First-principles data

Nb3Ta5 [P4/mmm] (on the lattice of V3Ta5) was studied in LDA, where its density of states N(E) averaged over approximately E_F ± 0.2 eV equals 1.288 states/eV per atom. Within HSE06, caesium hexafluorosilicate [Fm-3m, #225] (keeping the Cs2RuF6 lattice) is found to have a theoretical min. direct gap of 9.136 eV. InAl3P3As [P3m1] was studied in r2SCAN, where its bulk modulus equals 81 GPa. Within PET-OMat-S (machine-learned potential), MnGa2Al6 [P-62c, #190] (remark: doubtful: it relaxed to a cell whose proportions differ from the given one's by over 8%) is found to have an enthalpy of formation of -0.01 eV/atom. Mn3Pb [Pm-3m, #221] was studied in LDA (remark: not the ground state; doubtful), where its V/N equals 13.4 Å³/atom. Within HSEsol, HfTiSe4 [Cm, #8] (remark: doubtful: the cells may differ in a second way, such as a distortion that only some of them made, so their differences needn't come from the stated change) is found to have a theoretical bandgap of 0.47 eV. Within r²SCAN+D3(BJ), 1T-PdSe2 [P-3m1] (started as C2/m) is found to have a V/N of 19.7 Å³/atom. In the lab, PdSe2 (Pbca) shows a volume of 21.20 Å³/atom (diffraction). C5H12Cl2N2Pd [P2_12_12_1, #19] (3 GPa) was studied in LDA, where its theoretical min. direct gap equals 2.096 eV.